Computed values

HSE06+D3 gives In2GaSe2S (space group P3m1) (at 1.5 GPa) a lattice constant a of 3.845 Å, a lattice constant c of 24.15 Å, a density of 5.256 g/cm³, a mean distance to the nearest neighbour of 2.525 Å, a shortest distance from S to its first shell of neighbours of 2.501 Å and a longest distance from S to its first shell of neighbours of 2.503 Å. PBEsol gives Mg2CdCu4O7 (space group R3m, #160) a volume of 11.9 Å³/atom. PET-OMAD-S (machine-learned potential) predicts that Ga2Al4N3P3 (space group Cm, #8) (-2% (100) biaxial strain) has an energy relative to the unstrained cell of 8.819 meV/atom and a mean in-plane stress, positive in tension of -4.662 GPa. vdW-DF2 predicts that Ir3Co (space group C2/m) (spins parallel) has a calculated band gap of 0.00 eV. SevenNet-0 (machine-learned potential) gives LaNi3PtIn6 (space group Amm2, #38) a bulk modulus of 92 GPa. r2SCAN gives Co2Pt5Ir3Si5 (space group R3m, #160) a volume of 15.4 Å³/atom. r2SCAN gives IrCu5 (space group R32, #155) (-2.25% (10-10) biaxial strain) a volume of 11.9 Å³/atom. PBEsol predicts that CoNi7 (space group Fm-3m, #225) has a volume of 10.4 Å³/atom. PBEsol predicts that KDyTe2 (space group R-3m, #166) has a longitudinal speed of sound in a polycrystal of 2.986 km/s, a transverse speed of sound in a polycrystal of 1.683 km/s and an elastic Debye temperature of 171.3 K. MS1 gives Nb2WIrO8 (space group Imm2, #44) a density of states within about 0.4 eV of the Fermi level of 0.369 states/eV per atom. PBEsol+D4 predicts that Cs2AuH5 (space group I4mm, #107) (-2% (001) biaxial strain) has a hole mass (harmonic mean over directions) of 1.120 m_e, an energy relative to the unstrained cell of 0.895 meV/atom and a mean in-plane stress, positive in tension of -0.340 GPa. SOGGA11 predicts that C10H12P2O4 (space group P-1, #2) has an electron effective mass of 2.34 m_e. M06-HF gives InGa4P4Sb (space group R3m) a calculated band gap of 4.99 eV. r2SCAN50 gives ordered ZnS0.5Te0.5 (space group I-42d, #122) a calculated smallest direct gap of 4.998 eV. HSE06 gives AuAlSe2 (space group I-42d, #122) a calculated band gap of 1.17 eV. PET-OMAD-S (machine-learned potential) predicts that CaAg2Al (space group P6_3/mmc, #194) has a lowest optical phonon at the zone centre (negative if imaginary) of -154.0 cm⁻¹. MACE-MPA-0 (machine-learned potential) predicts that Y4Sc3GaO12 (space group P-1, #2) has a bulk modulus of 164 GPa. HSE06 gives Sr2PtAuAl12 (space group I4/mmm) a volume of 20.2 Å³/atom. r2SCAN predicts that Zn7Sn (space group Fm-3m, #225) has a volume of 16.1 Å³/atom. LDA gives SrPtO3 (space group P6_322, #182) a hole mass (harmonic mean over directions) of 2.074 m_e. r2SCAN predicts that Hf4CN2 (space group P1) has a calculated band gap of 0.00 eV. PET-MAD-S 1.6 (machine-learned potential) predicts that Mo (space group Fm-3m) (remark: doubtful: the cell is unstable against strain in DFT) has an elastic constant C11 of 76.72 GPa, an elastic constant C12 of 206.1 GPa and an elastic constant C44 of -39.91 GPa. MACE-MPA-0 (machine-learned potential) predicts that Mg3CrN4 (space group C2/m, #12) has a bulk modulus of 110 GPa. r2SCAN gives ordered HgS0.5Se0.25Te0.25 (space group P-4m2, #115) a bulk modulus of 51 GPa. r2SCAN gives Pt a volume of 15.3 Å³/atom. Experimentally, it has a volume of 15.08 Å³/atom (diffraction). WC gives FeCo5Ge2 (space group I4/mmm, #139) a magnetic moment of 1.06 μB/atom. PBEsol gives HfCuCd (space group P-62m, #189) a formation energy of -0.08 eV/atom. SevenNet-0 (machine-learned potential) gives FeRuPtAu5 (space group Pmm2, #25) (remark: doubtful: it relaxed to a cell whose proportions differ from the given one's by over 8%) a lowest optical phonon at the zone centre (negative if imaginary) of 37.09 cm⁻¹. PBEsol gives antiperovskite Sc3InN (at p = 6 GPa) a volume of 16.4 Å³/atom. In the lab, Sc3InN (Pm-3m) at ambient pressure shows a volume of 17.60 Å³/atom (diffraction). r2SCAN gives Ge2Si7C (space group R3m) a volume of 18.8 Å³/atom. PBEsol+DMFT predicts that Ti2TaNbC3 (space group Cm, #8) has a largest lasting moment of a d shell in the paramagnet of 0.043 μB, a largest instantaneous moment of a d shell of 1.675 μB and a mass enhancement of the quasiparticles of 1.057. PBEsol gives alpha-V2O5 ([001], [010] shear strain component = +4.5%) a hole mass (harmonic mean over directions) of 2.947 m_e, an energy relative to the unstrained cell of 2.657 meV/atom and a shear stress of 1.492 GPa.